First-principles data

NaLi2VO4 (space group Pc) by DFT (r2SCAN) → density 2.68 g/cm³, cohesive energy per atom 5.00 eV atom⁻¹
Ca₂La₃Sb₃As (space group P6₃/mcm) by the learned potential PET-MAD, at its own relaxed structure and not DFT's → volume V after geometry optimisation with a machine-learned force field 30.85 Å³/atom, MLFF-predicted E_form after MLFF relaxation -1.399 eV atom⁻¹, energy relative to competing phases from a machine-learning potential at its own optimized geometries 36 meV/atom
Cs₃YF₆ (space group R-3) by DFT (r2SCAN) → cell volume per atom 23.9 Å³/atom; vs observed: Cs3YF6 (I4/mmm): volume = 23.21 Å³/atom (diffraction)
Na3CaCoFe3O8 (space group P1) by DFT (r2SCAN) → density 3.54 g/cm³, signed distance to the hull of all other phases (positive above) 53 meV/atom, cohesive energy per atom 4.77 eV atom⁻¹
FeCoRhZn (space group F-43m) by DFT (r2SCAN) → bulk modulus K 194 GPa
CsMgFeSe₂S (space group Cmcm) by hybrid DFT (HSE06) → calculated direct band gap 2.24 eV
BeGeN2 (space group Pmc21) by hybrid DFT (HSE06) → calculated band-gap energy 4.86 eV; vs observed: band gap = 4.9 eV (powder, diffuse reflectance)
Ca₂Mn₃Sb₂O₁₂ (space group R3) by DFT (r2SCAN) → cell volume per atom 12.0 Å³/atom
lithium nickel dioxide (space group P2₁/c) by r2SCAN+U → density 4.84 g/cm³; vs observed: LiNiO2 (layered, R-3m): density = 4.7 g/cm³
(C₄H₈O₂)(Cl₂) (space group C2/m) by HSE06+D3 → cell volume per atom 10.4 Å³/atom
Ca₃Pa₂Si₁₀ (space group R-3m) by DFT (r2SCAN) → formation enthalpy -0.39 eV atom⁻¹
barium dihydroxide (space group Cm) by r2SCAN+rVV10 → cell volume per atom 13.9 Å³/atom; vs observed: Ba(OH)2 (P21/c): volume = 12.44 Å³/atom (200 K, diffraction)